formula; space group; case; theory; result; measured
Ca5Ga2P4; Cmce; at 4 GPa; DFT (PBEsol); calculated band gap 0.0 eV; -
Ti5Al4; P63/mcm; on the lattice of Zr5Al4; r2SCAN meta-GGA; "mean distance to the nearest neighbour 2.832 Å; mean distance from the Ti site to its first shell of neighbours 3.107 Å"; -
rhombohedral BiFeO3; R3c; +2% biaxial strain in the (11-20) plane; HSE06 hybrid DFT; "calculated smallest direct gap 3.656 eV; largest spin moment on one atom 4.064 μB; energy relative to the unstrained cell 4.863 meV/atom; mean in-plane stress, positive in tension 3.038 GPa"; unstrained BiFeO3 (R3c): ordered moment 3.75 μB (for Fe)
iron trigallide (FeGa₃); #136; sheared by +6.75% between the [100] and [001] axes; DFT-LDA; mean electron mass 0.99 m_e; -
InIrF₆; #148; -; PET-MAD-S 1.6 (machine-learned potential); bulk modulus 45 GPa; -
Ba₄AsO₆; #167; -; HSE06 hybrid DFT; volume 18 Å³/atom; -
Cd₅ZnS₃Se₃; #156; (101̄0) in-plane biaxial strain of -2.25%; DFT (PBEsol); volume 25 Å³/atom; -
IrCo₈; #139; -; r2SCAN meta-GGA; "density of states within about 0.2 eV of the Fermi level 0.784 states/eV per atom; spin polarisation near the Fermi level -65.78 %; largest spin moment on one atom 1.913 μB"; -
Ta₈Mo; #139; -; r2SCAN meta-GGA; "density of states within about 0.2 eV of the Fermi level 1.113 states/eV per atom; shear modulus (Hill average) 70.86 GPa; Young's modulus (Hill average) 191.0 GPa; elastic constant C11 304.3 GPa; elastic constant C12 161.2 GPa; elastic constant C13 158.7 GPa"; -
Ba2Sr2Se3Te; Pmmm; -2% biaxial strain in the (001) plane; sX-LDA; calculated smallest direct gap 2.074 eV; -
YScTi₂V₂Ir₄; #21; (001) plane strained biaxially by -4.5%, remaining dimensions unchanged; DFT (PBEsol); "density of states within about 0.2 eV of the Fermi level 0.636 states/eV per atom; energy relative to the unstrained cell 100.2 meV/atom; mean in-plane stress, positive in tension -22.25 GPa"; -
NaCl-type gallium monophosphide; -; -; HSEsol+SOC; volume 16 Å³/atom; GaP (F-43m): volume 20.24 Å³/atom (diffraction)
CeRu₂Si₂; #139; -; DFT (PBEsol); volume 17 Å³/atom; volume 17.15 Å³/atom (diffraction)
Ga₇P₂As₃Sb₂; #8; -; DFT (PBEsol); volume 23 Å³/atom; -
Ti₃Sn; #221; -; MS2; density of states within about 0.2 eV of the Fermi level 1.276 states/eV per atom; -
Ag₄SeF₂; #139; -; r²SCAN+D3(BJ); mean electron mass 0.41 m_e; -